crystal, space group, method, result, observed
Ba3Ta2Se9, "P2_1/c, No. 14", AM05, a 7.292 Å; b-axis lattice constant 12.474 Å; unit-cell parameter c 17.575 Å; angle β between lattice vectors a and c 97.15 deg, "a = 7.358, b = 12.374, c = 17.593 Å (monoclinic Ba3TM2Se9 type, 273 K, single-crystal XRD, on the paper's own axes)"
RbSn2Br5, I4/mcm, HSE06+D3, a 8.243 Å; unit-cell parameter c 14.489 Å, "a = 8.433, c = 14.735 Å (tetragonal, (NH4)Pb2Br5 type, 295 K, neutron powder diffraction)"
Na2Be4(B2O5)(BO3)2, P1, MS2, a 8.824 Å; b-axis lattice constant 12.724 Å; unit-cell parameter c 15.205 Å; α 89.99 deg; angle β between lattice vectors a and c 89.98 deg; interaxial angle gamma 69.63 deg, -
forsterite (magnesium orthosilicate), "Pnma, No. 62", r²SCAN, a 10.184 Å; b-axis lattice constant 5.974 Å; unit-cell parameter c 4.752 Å, "a = 10.198, b = 5.979, c = 4.749 Å (diffraction, on the paper's own axes)"
Na2Ti2As2O, "I4/mmm, No. 139", vdW-DF3-opt2, a 4.040 Å; unit-cell parameter c 15.182 Å, "a = 4.07, c = 15.288 Å"
Y2Fe14B, "P4_2/mnm, No. 136", PBE0, a 8.849 Å; unit-cell parameter c 12.215 Å, a = 8.751 Å (298 K)
FeSi-type PdGa, -, PBEsol, a 4.880 Å, "a = 4.897 Å (295 K, diffraction)"
rhombohedral praseodymium aluminate, -, LDA, a 5.294 Å; unit-cell parameter c 12.827 Å, "a = 5.334, c = 12.97 Å (rhombohedral, hexagonal cell)"
alpha-BiBO, "C2, No. 5", HSE06+D3, a 7.121 Å; b-axis lattice constant 4.936 Å; unit-cell parameter c 6.489 Å; angle β between lattice vectors a and c 105.00 deg, "a = 7.12, b = 4.995, c = 6.508 Å (four-circle X-ray diffraction, on the paper's own axes)"
SmBiW2O9, "Pnma, No. 62", r2SCAN0, a 32.251 Å; b-axis lattice constant 5.637 Å; unit-cell parameter c 3.992 Å, "a = 32.38, b = 5.664, c = 3.996 Å (293 K, diffraction, on the paper's own axes)"
calcium iodide, "P-3m1, No. 164", r²SCAN, a 4.516 Å; unit-cell parameter c 7.252 Å, a = 4.49 Å (CdI2 type)
β-sulfate of potash, -, HSE06, a 7.524 Å; b-axis lattice constant 5.824 Å; unit-cell parameter c 10.169 Å, "a = 5.77 Å (oP28, on the paper's own axes)"
strontium hexaferrite (SrFe12O19), -, HSE06, a 5.879 Å; unit-cell parameter c 23.030 Å, "a = 5.86, c = 23 Å (magnetoplumbite)"
CsGdHgSe3, Cmcm, PBEsol, a 4.243 Å; b-axis lattice constant 15.867 Å; unit-cell parameter c 10.985 Å, "a = 4.276, b = 15.877, c = 11.114 Å (153 K, diffraction, on the paper's own axes)"
GdRh, "Pm-3m, No. 221", vdW-DF2, a 3.559 Å, a = 3.44 Å (CsCl type)
Tl2CeP2S7, "P2_1/c, No. 14", r2SCANh, a 9.564 Å; b-axis lattice constant 6.766 Å; unit-cell parameter c 20.692 Å; angle β between lattice vectors a and c 108.96 deg, -
MnSn2, I4/mcm, AM05, a 6.491 Å; unit-cell parameter c 5.312 Å, "a = 6.66, c = 5.44 Å (CuAl2 type, X-ray diffraction)"
cubic aluminium phosphide, -, PBEsol, a 5.474 Å, a = 5.463 Å
Na2Ga2GeS6, Fdd2, vdW-DF-cx, a 12.625 Å; b-axis lattice constant 22.423 Å; unit-cell parameter c 7.286 Å, "a = 12.405, b = 22.73, c = 7.274 Å (293 K, diffraction, on the paper's own axes)"
hexagonal MnPtGa, P63/mmc, OFR2, a 4.294 Å; unit-cell parameter c 5.486 Å, "a = 4.331, c = 5.574 Å (300 K, neutron powder diffraction)"
Ca3Fe2Si3O12 garnet, -, vdW-DF3-opt2, a 12.081 Å, a = 12.04 Å (garnet)
NdAlGe, "I4_1md, No. 109", rev-vdW-DF2, a 4.245 Å; unit-cell parameter c 14.702 Å, "a = 4.231, c = 14.636 Å (tetragonal LaPtSi type, 173 K, single crystal x-ray diffraction)"
beryllium carbide, "Fm-3m, No. 225", revPBE+D3, a 4.241 Å, a = 4.339 Å (cubic)
double perovskite Ca2InNbO6, -, PBEsol, a 5.490 Å; b-axis lattice constant 5.710 Å; unit-cell parameter c 9.629 Å; angle β between lattice vectors a and c 124.96 deg, -
barium hexaboride, "Pm-3m, No. 221", r2SCAN+rVV10, a 4.260 Å, "a = 4.28 Å (CaB6 type, X-ray diffraction)"
lanthanum oxybromide, "P4/nmm, No. 129", revTPSS, a 4.150 Å; unit-cell parameter c 7.431 Å, a = 4.159 Å (PbFCl type)
spinel FeCr2S4, Fd-3m, vdW-DF2, a 10.184 Å, "a = 9.966 Å (daubreeite, spinel type, 298 K, X-ray diffraction)"
beryllium iodide, "I4_1/acd, No. 142", r2SCAN+D3, a 12.249 Å; unit-cell parameter c 21.326 Å, "a = 12.19, c = 21.325 Å (diffraction)"
cubic zirconium oxide, "Fm-3m, No. 225", BEEF-vdW, a 5.132 Å, a = 5.07 Å (fluorite)
CdSiP2, I-42d, rVV10, a 5.742 Å; unit-cell parameter c 10.626 Å, "a = 5.678, c = 10.431 Å (chalcopyrite, 298 K)"
Ba3Zr2S7, P42/mnm, PBE, a 7.147 Å; unit-cell parameter c 25.413 Å, "a = 7.071, c = 25.418 Å (n=2 Ruddlesden-Popper, tetragonal, single crystal, 100 K, single-crystal X-ray diffraction)"
B2 YMg, Pm-3m, r²SCAN, a 3.815 Å, "a = 3.79 Å (CsCl type, 298 K)"